DFT results

- MgCdZnSe3 in P6_3mc, no. 186: r²SCAN calculated min. direct gap 1.635 eV
- BeHgMnTe3 in Imm2, no. 44: HSE06 (remark: not the ground state; without LO-TO splitting) highest optical phonon frequency at Γ 437 cm⁻¹
- W5Ru3 in P4/mmm, no. 123: TASK density of states within about 0.2 eV of the Fermi energy 1.172 states/eV per atom
- Ga6P3AsSb2 in P3m1, no. 156: PET-OMAD-S (machine-learned potential) enthalpy of formation -0.24 eV/atom
- InAl4NAs4 in R3m, no. 160, lattice fixed to that of InGa4NAs4: r²SCAN frequency of the lowest Γ-point optical mode (negative values denote imaginary frequencies) 46.79 cm⁻¹
- LiYS2 in I4_1/amd, no. 141: HSE06 calculated min. direct gap 2.947 eV
- Sc2NbVO7 in Cm: r²SCAN frequency of the lowest Γ-point optical mode (negative values denote imaginary frequencies) 89.78 cm⁻¹
- SrAu2O4 in I4_1/a, no. 88: HISS+SOC calculated min. direct gap 4.149 eV
- tI16-B2CO: evGW0@r2SCAN calculated min. direct gap 5.405 eV
- GaAlB2As4 in Cm, no. 8: PBEsol cell volume per atom 17.7 A^3/atom
- PtCu5 in P2/m, no. 10: LDA density of states within about 0.4 eV of the Fermi energy 0.314 states/eV per atom
- calcium metaniobate in C2/m, no. 12: PBEsol (remark: without LO-TO splitting) highest optical phonon frequency at Γ 847 cm⁻¹ [observed: CaNb2O6 (Pbcn): highest zone-centre phonon = 904 cm⁻¹ (powder, FT-Raman at room temperature)]
- In2AlAs2Bi in Cm, on the lattice of In2AlAs2Sb: PBEsol0 calculated band gap Eg 0.64 eV
- Li2InAlSeS3 in Cm, no. 8: r2SCAN+D3(BJ)-ATM enthalpy of formation -1.30 eV/atom
- CsCaSb in P4/nmm, no. 129: PET-OMat-S+D3(BJ) (machine-learned potential) C44 5.73 GPa, Poisson's ratio (Voigt–Reuss–Hill average) 0.289, longitudinal wave speed cL in a polycrystal 2.820 km s⁻¹, speed of sound (shear waves, polycrystal) 1.537 km s⁻¹, Debye temperature (elastic) 147.0 K
- CdN6 in C2, no. 5, under uniaxial strain of -1.2% in the [100] direction: r²SCAN calculated band gap Eg 2.65 eV